* orthorhombic Cs<sub>2</sub>MgCdSbAs in I2<sub>1</sub>2<sub>1</sub>2<sub>1</sub>, orthorhombic: TPSS enthalpy of formation -0.54 eV per atom
* CaMgAu5 in I-4m2: PET-OMAD-S (machine-learned potential) enthalpy of formation -0.53 eV per atom
* triclinic Mo<sub>4</sub>W<sub>5</sub>Ir<sub>3</sub>Pt<sub>3</sub>Al<sub>9</sub> in P1, triclinic: r²SCAN enthalpy of formation -0.20 eV per atom
* orthorhombic LaFe<sub>2</sub>AsN in Cmcm, orthorhombic: PBEsol enthalpy of formation -0.83 eV per atom
* tetragonal LaIrRhSb<sub>2</sub> in P4/nmm, tetragonal: r²SCAN enthalpy of formation -0.87 eV per atom
* Mg2Rh3In in Cmmm: PBEsol enthalpy of formation -0.46 eV per atom
* monoclinic In<sub>2</sub>Ga<sub>4</sub>TeS<sub>3</sub>Se<sub>2</sub> in Cm, monoclinic: optB88-vdW (remark: doubtful: it includes the strain energy of another functional's geometry) enthalpy of formation -0.59 eV per atom
* orthorhombic Ti<sub>3</sub>In in Pmmn, orthorhombic: HSE06 (remark: doubtful: it includes the strain energy of another functional's geometry) enthalpy of formation -0.15 eV per atom
* hexagonal Hf<sub>3</sub>Zr<sub>3</sub>GeSi<sub>2</sub> in P-62m, hexagonal: r2SCAN+rVV10 (remark: doubtful: it includes the strain energy of another functional's geometry) enthalpy of formation -0.69 eV per atom
* La2AsTe in Pmmn: PBEsol enthalpy of formation -1.62 eV per atom
* zinc-blende LiCl: MACE-MPA-0 (machine-learned potential) enthalpy of formation -1.93 eV per atom [measured: LiCl (Fm-3m): formation enthalpy -408.5 kJ/mol, or -2.117 eV/atom (compiled standard enthalpy)]
* orthorhombic ordered V<sub>3</sub>Te<sub>0.5</sub>Se<sub>1.5</sub> in Amm2, orthorhombic: r2SCAN+D3(BJ) enthalpy of formation -0.51 eV per atom
* monoclinic ordered Si<sub>0.25</sub>Ge<sub>0.75</sub>S in Cm, monoclinic: rVV10 enthalpy of formation -0.36 eV per atom
* Sc2GeTe4 in I-4m2: r²SCAN enthalpy of formation -0.94 eV per atom
* orthorhombic Ca<sub>3</sub>Sn<sub>2</sub>O<sub>7</sub> in Cmc2<sub>1</sub>, orthorhombic: rSCAN (remark: doubtful: it includes the strain energy of another functional's geometry) enthalpy of formation -2.65 eV per atom
* rhombohedral BaPd<sub>2</sub>Ge in R-3m, rhombohedral: rMS-RPBEl (remark: doubtful: it includes the strain energy of another functional's geometry) enthalpy of formation -0.67 eV per atom